Computed values

* Ba₅Sb₂O₂ (C2/m, no. 12): HSE06 enthalpy of formation -1.81 eV atom⁻¹
* ZrVI₆ (P-31m, no. 162), neutral argon interstitial (Arᵢ), calculated in a cell of 24 atoms: PBEsol+SOC (remark: not the ground state; doubtful: the moment doesn't fit the electron count, so bands are partly filled on this k-mesh) M_tot per cell 8.801 μ_B, maximum atom-resolved spin moment 2.375 μ_B, largest absolute orbital contribution to an atom's magnetic moment 0.022 μ_B
* TaMo₆(10-11) slab (R-3m, no. 166), film thickness 7.6 Å: MACE-MPA-0 (machine-learned potential) E_surf 3.23 J/m²
* CaLaPdAu(110) slab (F-43m, no. 216), film thickness 7.6 Å: HSE06 N(E) within ~0.2 eV of EF 0.628 states/eV per atom
* Nb₂Cu(101) slab (I4/mcm, no. 140), film thickness 3.8 Å: v2-sregTM work function φ 4.26 eV
* ordered Ga₀.₅Al₀.₅Te (P-6m2, no. 187), zinc incorporated on the gallium sublattice (Zn_Ga), 1 of 8 replaced: MN15 calculated HOMO-LUMO energy gap ΔEHL 0.000 eV
* Mn₂SnS₄ (Cmmm, no. 65): PBEsol N(E) within ~0.4 eV of EF 0.234 states/eV per atom, maximum atom-resolved spin moment 4.102 μ_B
* LiMnAs (P4/nmm, no. 129): PBEsol cell parameter a 4.070 angstrom, c-axis length 6.039 angstrom [experiment: a = 4.262 Å (10 K, neutron powder diffraction)]
* Fe₁₁Si₅ (Pm-3m, no. 221), bismuth incorporated on the iron sublattice (Bi_Fe) (next to 8 Fe), 1 of 22 replaced: r2SCAN N(E) within ~0.4 eV of EF 0.607 states/eV per atom, spin polarization P close to the Fermi level 21.20 %, M_tot per cell 22.36 μ_B, maximum atom-resolved spin moment 2.962 μ_B
* BaAlGaSe₄ (Ama2, no. 40): PET-MAD-S 1.6 (machine-learned potential) bulk modulus K 30 GPa
* Fe₇B₃ (P6₃mc, no. 186): PBEsol cell parameter a 6.981 angstrom, c-axis length 4.270 angstrom
* ScPd₂Cu, (100)-oriented slab, t_film ≈ 10 Å, surface ∥ parent {110}_tet: r2SCAN N(E) within ~0.2 eV of EF 0.421 states/eV per atom
* Ti₄MoC₄(100) slab (I4/m, no. 87), film thickness 13.5 Å: r2SCAN+SOC N(E) within ~0.2 eV of EF 0.468 states/eV per atom
* InGa4Bi (F-43m): HSE06 enthalpy of formation 0.11 eV atom⁻¹
* LaO₃ (Cmcm, no. 63): rMS-RPBEl calculated band-gap energy 0.00 eV
* Cd₂Zn₃HgS₃Se₃ (Cm, no. 8): SOGGA11-X calculated band-gap energy 3.50 eV
* RuPtCuAl (Pmmm, no. 47): BEEF-vdW (remark: doubtful: the cell and its end members may not have kept one structure) excess enthalpy over a mechanical mixture of P4/mmm Pt₂CuAl and P4/mmm Ru₂CuAl 18.41 meV/atom
* ordered InTe₀.₃₇₅Se₀.₃₇₅S₀.₂₅ (Pm, no. 6): optB86b-vdW calculated largest gap near EF 0.361 eV, calculated HOMO-LUMO energy gap ΔEHL 0.361 eV
* MoAl₅ (P6₃22, no. 182), magnesium incorporated on the aluminum sublattice (Mg_Al) (site 3 of 3), 1 of 40 replaced: HSE06 N(E) within ~0.4 eV of EF 0.149 states/eV per atom
* BaTlSb (P63mc), (10-10) surface, 16.7 Å film: HISS (remark: doubtful: it includes the strain energy of another functional's geometry) E_surf 0.67 J/m²
* Sc₄InAlN₆ (Pmm2, no. 25), tin incorporated on the indium sublattice (Sn_In), 1 of 4 replaced: PBEsol ΔE_sub -0.01 eV
* WSi(110) slab (P4/nmm, no. 129), film thickness 11.2 Å: HSE06 (remark: doubtful: it includes the strain energy of another functional's geometry) E_surf 2.61 J/m²
* Ca₁₀LiIn (P-1, no. 2): vdW-DF-cx calculated band-gap energy 0.00 eV
* zero-dimensional perovskite tetracesium lead hexabromide (R-3c, no. 167), copper incorporated on the lead sublattice (Cu_Pb), 1 of 4 replaced: PBEsol+D3 M_tot per cell 1 μ_B, maximum atom-resolved spin moment 0.402 μ_B